* carbon dioxide (CO2) in I-42d: DFT-PBEsol atomic volume 7.6 Å3/atom; vs experiment: CO2 (Pa-3): volume 14.82 Å³/atom (150 K, diffraction)
* Al3CuPtRh in P4mm: DFT-PBE atomic volume 13.9 Å3/atom
* hcp elemental magnesium in P63/mmc: DFT-PBEsol atomic volume 22.5 Å3/atom; vs experiment: volume 23.79 Å³/atom (diffraction)
* B3 aluminium arsenide: DFT-PBE atomic volume 23.6 Å3/atom; vs experiment: volume 22.67 Å³/atom (diffraction)
* B6Nb2Zr in R-3m: PET-OMAD-S (machine-learned potential) atomic volume 9.4 Å3/atom
* Al2CoRu in P4/mmm, m/n superlattice, m = 1, n = 1: PET-OMat-S (machine-learned potential) atomic volume 12.7 Å3/atom
* CaNi2P2 in I4/mmm: DFT-r2SCAN atomic volume 14.1 Å3/atom
* hexagonal cadmium(II) telluride, at a pressure of 3 GPa: Stillinger-Weber (force field) atomic volume 31.4 Å3/atom; vs experiment: CdTe (F-43m) at ambient pressure: volume 34.01 Å³/atom (diffraction)
* Cd2LiP2 in I4/mmm: r2SCAN+rVV10 atomic volume 20.7 Å3/atom
* 3C-SiC in F-43m, -1% uniaxial strain along [110]: DFT-r2SCAN atomic volume 10.3 Å3/atom; vs experiment: unstrained SiC (F-43m): volume 10.35 Å³/atom (diffraction)
* hexagonal close-packed lutecium: DFT-r2SCAN atomic volume 29.0 Å3/atom; vs experiment: volume 29.69 Å³/atom (diffraction)
* WTaSi in Ima2: DFT-PBE atomic volume 15.4 Å3/atom